germanium (Ge)
functional: PBE
mean atomic volume: 24.0 A^3/atom
observed: volume 22.64 Å³/atom (298 K, diffraction)

PbSnSeTe (R3m)
functional: MACE-MPA-0 (machine-learned potential)
mean atomic volume: 31.7 A^3/atom

CuNbO3 (R-3c)
functional: PBE
mean atomic volume: 11.3 A^3/atom
observed: CuNbO3 (C2/m): volume 13.54 Å³/atom (diffraction)

β-Ga2O3 (C2/m)
functional: PET-OMAD-S+D3(BJ) (machine-learned potential)
mean atomic volume: 10.4 A^3/atom
observed: volume 10.44 Å³/atom (273 K, diffraction)

rhombohedral boron nitride
functional: rev-vdW-DF2
mean atomic volume: 8.8 A^3/atom
observed: BN (F-43m): volume 5.91 Å³/atom (diffraction)

ZrVCo2Si2 (Pmn21, orthorhombic)
functional: PBE
mean atomic volume: 13.5 A^3/atom

GaAlN2 (P3m1)
functional: MACE-MPA-0+D3(BJ) (machine-learned potential)
mean atomic volume: 10.9 A^3/atom

Nb8C3N3 (C222, orthorhombic)
functional: PET-OMAD-S (machine-learned potential)
mean atomic volume: 12.0 A^3/atom